Computed values

Calculations on Mg$_{2}$ZnHgSSe$_{3}$ (space group Pm, No. 6) (2 GPa) with HSE06 yield a calculated band-gap energy of 1.95 eV.
Calculations on KRbCd$_{2}$Ir$_{2}$Cl$_{12}$ (space group C2, No. 5) (under uniaxial strain of +1% in the [100] direction) with r²SCAN yield a lattice constant a of 15.66 angstrom, a unit cell dimension b of 11.32 angstrom, a unit cell dimension c of 6.524 angstrom, a calculated density of 3.673 g cm⁻³, an avg. NN distance r$_{NN}$ of 2.484 angstrom and a shortest bond length from Rb to its first coordination sphere of 3.222 angstrom.
Calculations on PSO (space group I4/mmm) with GGA-PBEsol yield a density of states within about 0.2 eV of the Fermi energy of 0.121 states/eV per atom.
Calculations on CoIrNiAl (space group Pmmm) with WC yield a net magnetic moment μ of 0.34 μ_B/atom.
With MS1, we obtain for C$_{4}$H$_{6}$I$_{2}$N$_{2}$Zn (space group Cmcm, No. 63) (remark: doubtful) a hole effective mass m$_{h}$* harmonically averaged over directions of 1.260 mₑ.
With r²SCAN, we obtain for CsLiZnF$_{6}$ (space group P-31c, No. 163) a calculated band-gap energy of 0.00 eV.
With N12-SX, we obtain for Y$_{2}$AsSb (space group P3m1, No. 156) (6 GPa) a calculated band-gap energy of 0.00 eV.
With MVS, we obtain for NpB$_{2}$C (space group R-3m, No. 166) a density of states within about 0.4 eV of the Fermi energy of 0.310 states/eV per atom, a spin polarisation in the vicinity of the Fermi level of 41.60 % and a maximum local spin moment of 3.604 Bohr magnetons. Experimentally, NpB2C (R-3m) has an ordered moment of 1.05 μB (for Np, 4 K, 237Np Mössbauer spectroscopy).
With GGA-PBEsol, we obtain for Rb$_{3}$NbSe$_{3}$Te (space group Cc, No. 9) a formation energy per atom of -0.98 eV/atom.
With mBEEF, we obtain for MnCo2PtNi4 (space group P4/mmm) a density of states within about 0.2 eV of the Fermi energy of 0.661 states/eV per atom, a spin polarisation in the vicinity of the Fermi level of -47.89 % and a maximum local spin moment of 3.527 Bohr magnetons.
Calculations on IrGe (space group P2$_{1}$3, No. 198) with rev-vdW-DF2 yield a density of states within about 0.2 eV of the Fermi energy of 0.185 states/eV per atom.
Calculations on Y$_{4}$Ag$_{4}$Se$_{3}$STe$_{4}$ (space group Pm, No. 6) (+3.6% shear, axes [001] and [010]) with r²SCAN+D3(BJ)-ATM yield an electron effective mass of 0.56 mₑ.
Calculations on Ca$_{4}$Se$_{3}$ (space group R-3m, No. 166) with BEEF-vdW yield a calculated band-gap energy of 0.00 eV.
With PET-OMat-S (machine-learned potential), we obtain for GaCoF6 (space group R-3) (at 2.5 GPa) a mean atomic volume of 11.2 Å3/atom.
Calculations on CrSn$_{12}$ (space group Im-3, No. 204) with GGA-PBEsol yield an elastic stiffness constant C$_{44}$ of 7.96 GPa, a maximum local spin moment of 3.556 Bohr magnetons, a Poisson's ratio (Voigt–Reuss–Hill average) of 0.414, a polycrystalline longitudinal elastic wave velocity v$_{l}$ of 3.003 km/s, a polycrystalline transverse sound velocity of 1.149 km/s and a Debye temperature from elastic constants of 131.9 K.
Calculations on BaCaSnBiO$_{6}$ (space group F-43m, No. 216) (12 GPa) with TPSS yield a density of states within about 0.2 eV of the Fermi energy of 0.103 states/eV per atom.